| Crystal | Space group | measured | Functional | E<sub>f</sub> [eV per atom] |
|---|---|---|---|---|
| chalcopyrite TlCuSe<sub>2</sub> | - | formation enthalpy = -97.2 kJ/mol (298 K, EMF) | HSEsol | -0.33 |
| baryte (barium sulfate) | - | formation enthalpy = -1473.2 kJ/mol (298 K) | r²SCAN | -2.41 |
| Pb<sub>4</sub>V<sub>2</sub>O<sub>4</sub>(Se<sub>2</sub>O<sub>5</sub>)(SeO<sub>3</sub>)<sub>4</sub> | Fdd2 | - | HSE06, corrected for spin-orbit coupling | -1.20 |
| C15 ZrZn<sub>2</sub> | Fd-3m | formation enthalpy = -148 kJ/mol (298 K) | PBE0 | -0.33 |
| yttrium tetraboride (YB<sub>4</sub>) | P4/mbm | formation enthalpy = -261.7 kJ/mol (UB4 type, 298 K, reaction calorimetry with Pt) | r²SCAN0 | -0.67 |
| Ca2InNbO6 | P21/c | - | r²SCAN+rVV10 | -2.96 |
| cadmium telluromolybdate (CdMoTeO<sub>6</sub>) | P-42<sub>1</sub>m | - | r²SCAN | -1.65 |
| rock-salt potassium bromide | Fm-3m | formation enthalpy = -393.9 kJ/mol (compiled standard enthalpy) | revPBE | -1.76 |
| merenskyite (palladium ditelluride) | - | formation enthalpy = -75.75 kJ/mol (298.15 K, solution calorimetry) | r²SCAN+rVV10 | -0.35 |
| zirconium nickel tin half-Heusler | - | - | MACE-MPA-0 (a learned potential that was trained on PBE), at its own relaxed structure and not DFT's | -0.68 |
| hashemite (barium chromate) | - | formation enthalpy = -1446 kJ/mol | MS2 | -2.45 |
| zircon-type yttrium arsenate | - | - | HSE06 | -2.50 |
| C15 HfCo2 | Fd-3m | formation enthalpy = -118.2 kJ/mol (298 K, direct synthesis calorimetry) | revPBE+D3 | -0.39 |
| TmAu<sub>2</sub> | I4/mmm | - | vdW-DF3-opt2 | -0.94 |
| monoclinic ZrO2 | P21/c | formation enthalpy = -1097.5 kJ/mol (baddeleyite, 298 K) | RPBE | -3.23 |
| 1:2 ordered perovskite barium magnesium tantalate | - | - | PBE | -3.01 |
| BaAg<sub>2</sub>SnS<sub>4</sub> | I222 | - | PBE | -0.78 |
| Cr<sub>3</sub>B<sub>4</sub> | Immm | formation enthalpy = -281.2 kJ/mol (orthorhombic, 298 K) | rVV10 | -0.40 |
| Tl<sub>2</sub>Hg<sub>3</sub>Se<sub>4</sub> | C2/c | - | HSE06 | -0.36 |
| hexagonal sodium antimonide | P6<sub>3</sub>/mmc | formation enthalpy = -197.6 kJ/mol | vdW-DF-cx | -0.44 |
| indium(III) telluride (In<sub>2</sub>Te<sub>3</sub>) | Imm2 | In2Te3 (F-43m): formation enthalpy = -0.408 eV/atom (298 K) | r²SCAN+D3 | -0.42 |
| lanthanum calcium oxyborate (Ca<sub>4</sub>LaO(BO<sub>3</sub>)<sub>3</sub>) | Cm | - | revPBE+D3 | -2.98 |
| Ag<sub>2</sub>GeS<sub>3</sub> | Cmc2<sub>1</sub> | formation enthalpy = -198 kJ/mol (298 K, EMF) | r²SCANh | -0.33 |
| scacchite (MnCl2) | R-3m | formation enthalpy = -482 kJ/mol (298 K) | RPBE | -1.15 |
| Y<sub>5</sub>Sn<sub>3</sub> | P6<sub>3</sub>/mcm | formation enthalpy = -582.4 kJ/mol (calorimetry) | r²SCAN0 | -0.92 |
| ScMn<sub>2</sub> Laves phase | - | - | SCAN | -0.13 |
| Pb3BiV3O12 | Cc | - | r²SCANh | -2.10 |
| Ba5(BO3)3F | Pnma | - | PBE | -2.90 |
| Y<sub>5</sub>Pb<sub>3</sub> | P6<sub>3</sub>/mcm | formation enthalpy = -519 kJ/mol (give or take 0.037, by direct synthesis calorimetry) | r²SCANh | -0.78 |
| CsHoZnTe<sub>3</sub> | Cmcm | - | LDA | -1.09 |
| KYbSiS<sub>4</sub> | P2<sub>1</sub> | - | rVV10 | -1.32 |
| B2 ScAg | - | formation enthalpy = -52.5 kJ/mol | r²SCANh | -0.26 |